Computed values

Compound; Space group; Theory; Volume [A^3/atom]; lab value
ScAg2In; Fm-3m; SCAN; 18.9; volume = 18.97 Å³/atom (diffraction)
ZnZrNi2; P4/mmm; DFT (PBEsol); 13.7; -